CdHg₃Zn₄Se₈ (P3m1), -1.6% (101̄0) biaxial strain | MACE-MPA-0 (machine-learned potential) | cell volume per atom: 27 Å³/atom
ZrNiAs (Cmcm), +1.6% (001) biaxial strain | r²SCAN+D3(BJ) | cell volume per atom: 17 Å³/atom
Cd₄ZnHgSe₅Te (Cm), uniaxial strain ε = -1.5% along [001] | Stillinger-Weber (force field) | cell volume per atom: 28 Å³/atom
Pb2HgSnS4 (Pmm2) | DFT-PBEsol | cell volume per atom: 24 Å³/atom
Lu5Se4O (I4/mmm) | DFT (r2SCAN) | cell volume per atom: 21 Å³/atom
Co7Ni5 (Pmm2) | DFT-PBEsol | cell volume per atom: 10 Å³/atom
C6H8N10O10 (P-1), +1.6% biaxial strain in the (010) plane | rVV10 | cell volume per atom: 10 Å³/atom [measured: unstrained C6H8N10O10 (P-1): volume 10.11 Å³/atom (173 K, diffraction)]
VCoFe₆Pt₂Ni₆ (Cm) | PET-OMat-S (machine-learned potential) | cell volume per atom: 12 Å³/atom
Ga₂Al₃P₅ (Cm) | GFN1-xTB (tight binding) | cell volume per atom: 22 Å³/atom
Ge2Bi2Te5 (P1), P1 order with 44% unlike pairs | DFT-PBEsol | cell volume per atom: 31 Å³/atom
Ti₂Co₄CuRh (P4/mmm), at 7.5 GPa | DFT (r2SCAN) (remark: doubtful) | cell volume per atom: 12 Å³/atom
SrMg2Hg2 (I4/mmm) | MACE-MPA-0 (machine-learned potential) | cell volume per atom: 27 Å³/atom